FeIr2Zn in R-3m (spins tetrahedral) was studied in GGA-PBEsol, where its largest spin moment on one atom equals 2.410 μB. Within HSE06 hybrid DFT, Cu₂MnI₄ in Fmm2 (lattice fixed to that of Cu₂CoI₄) is found to have a largest spin moment on one atom of 4.491 μB. Within MS1, Na2InNiF8 in P2/m is found to have a largest spin moment on one atom of 0.895 μB. Within HSEsol, Co₂Ga₂Se₅ in P3̄m1 is found to have a largest spin moment on one atom of 1.384 μB. K₂RuI₆ in Fm3̄m was studied in MS2, where its largest spin moment on one atom equals 1.330 μB. La₃FeO₆ in Cmc2₁ (FM ordering) was studied in HSE06 hybrid DFT, where its largest spin moment on one atom equals 3.706 μB. Within PBEsol+SOC, GdInS2 in R-3m is found to have a largest spin moment on one atom of 6.729 μB and a largest orbital moment on one atom, in size of 0.039 μB. HgCr₂O₄ in I4₁/amd was studied in DFT-LDA, where its largest spin moment on one atom equals 2.955 μB. Measurements on HgCr2O4 (Fd-3m) find an ordered moment of 1.74 μB (for Cr, assuming a single magnetic phase, at a low temperature, by neutron diffraction, on a polycrystal). K₂NaFeBr₆ in Fm3̄m was studied in HSE06 hybrid DFT (remark: not the ground state), where its largest spin moment on one atom equals 4.033 μB. Within GGA-PBEsol, Ce2PdIn8 in P4/mmm (-3% uniaxial strain along [100]) is found to have a largest spin moment on one atom of 0.485 μB, an energy relative to the unstrained cell of 7.441 meV/atom and a uniaxial stress, positive in tension of -3.188 GPa. BaCoSeSO₈ in Cm (↑↑ spin arrangement) was studied in BEEF-vdW, where its largest spin moment on one atom equals 2.617 μB. TiF₃Cl in Pm3̄m was studied in GGA-PBEsol, where its largest spin moment on one atom equals 0.475 μB. NpBr₄ in I4₁/amd (under biaxial strain of +1.5% in the (100) plane) was studied in HSE06 hybrid DFT, where its largest spin moment on one atom equals 3.187 μB. Within HSE06 hybrid DFT, Sr₂CoZnO₂S₂ in P3m1 (lattice fixed to that of Sr₂CoZnO₂Se₂) is found to have a largest spin moment on one atom of 2.614 μB. Within GAM, KOsBr6 in R-3m (at 1 GPa) is found to have a largest spin moment on one atom of 1.935 μB. MgV₅O₁₂ in C2 (+2% axial strain along [100] at fixed cross-section) was studied in HSE12s, where its largest spin moment on one atom equals 2.337 μB, its energy relative to the unstrained cell equals 1.810 meV/atom and its uniaxial stress, positive in tension equals 2.129 GPa. MnGeO₂ in Cmc2₁ (under biaxial strain of -2% in the (010) plane) was studied in r²SCAN+rVV10, where its largest spin moment on one atom equals 4.358 μB, its energy relative to the unstrained cell equals 5.987 meV/atom and its mean in-plane stress, positive in tension equals -3.362 GPa. Zn₂MnPN₄ in Amm2 was studied in r²SCAN-L, where its largest spin moment on one atom equals 3.511 μB. rokühnite (H₄FeO₂Cl₂) was studied in vdW-DF-cx, where its largest spin moment on one atom equals 3.522 μB. Within HSE06 hybrid DFT, CuCrO₂ in P6₃/mmc (udud magnetic order) is found to have a largest spin moment on one atom of 2.893 μB. When CuCrO2 (R-3m) is measured, the ordered moment is 2.8 μB (single crystal, for Cr, 5 K, neutron diffraction). Within HSE06 hybrid DFT, SrV₂MoO₈ in C2/m (under biaxial strain of -1.5% in the (010) plane) is found to have a largest spin moment on one atom of 1.515 μB. MnAs₂O₆ in P3̄1m (up-up-down spin configuration) was studied in HSE06 hybrid DFT, where its largest spin moment on one atom equals 4.619 μB and its energy relative to the parallel start equals -4.626 meV per Mn atom. BaEuCu₂Se₂F₂ in P4mm (under biaxial strain of -2% in the (001) plane) was studied in r2SCAN meta-GGA, where its largest spin moment on one atom equals 6.561 μB. Within HISS, Rb₂UF₆ in P6̄2m is found to have a largest spin moment on one atom of 1.710 μB.